Task: estimate the r2SCAN+U result for O₃₂Sr₁₆TiV₇ (space group P4/mmm, No. 123).
Answer: volume 13 Å³/atom

Task: estimate the r²SCAN result for Ag4Cd3Sn (space group Pmma).
Answer: volume 19 Å³/atom

Task: estimate the r²SCAN result for lithium ditungstate (Li₂W₂O₇) (space group P1̄, No. 2).
Answer: volume 12 Å³/atom
In experiments on Li2W2O7 (P-1), the volume is 12.26 Å³/atom (diffraction).

Task: estimate the r2SCAN+rVV10 result for C2H4B2O2 (space group C2/c).
Answer: volume 11 Å³/atom
Experimentally, it has a volume of 12.36 Å³/atom (diffraction).

Task: estimate the r²SCAN result for Ba₇Br₂O₁₅Ru₄ (space group R3̄m, No. 166).
Answer: volume 18 Å³/atom
Measurements on it find a volume of 18.31 Å³/atom (diffraction).

Q: What does r²SCAN give for Au3Zn (space group Pm-3m)?
A: The volume is 17 Å³/atom.
In experiments on Au3Zn (Cmce), the volume is 16.26 Å³/atom (diffraction).

Task: estimate the r²SCAN result for NiNbO4 (space group C2/m).
Answer: volume 12 Å³/atom

Task: estimate the r²SCAN result for Mn₃Sc₂Si (space group P6₃/mmc, No. 194) (spin polarization neglected).
Answer: volume 14 Å³/atom

Q: What does r²SCAN give for Sr2Au3Si (space group Pmm2)?
A: The volume is 25 Å³/atom.

Task: estimate the r²SCAN result for HfZr (space group P-6m2).
Answer: volume 23 Å³/atom

Q: What does HSE give for SrTiSi2O7 (space group Cmcm)?
A: The volume is 13 Å³/atom.

Q: What does r²SCAN give for CaF₆Zn₂ (space group P3̄1m, No. 162)?
A: The volume is 13 Å³/atom.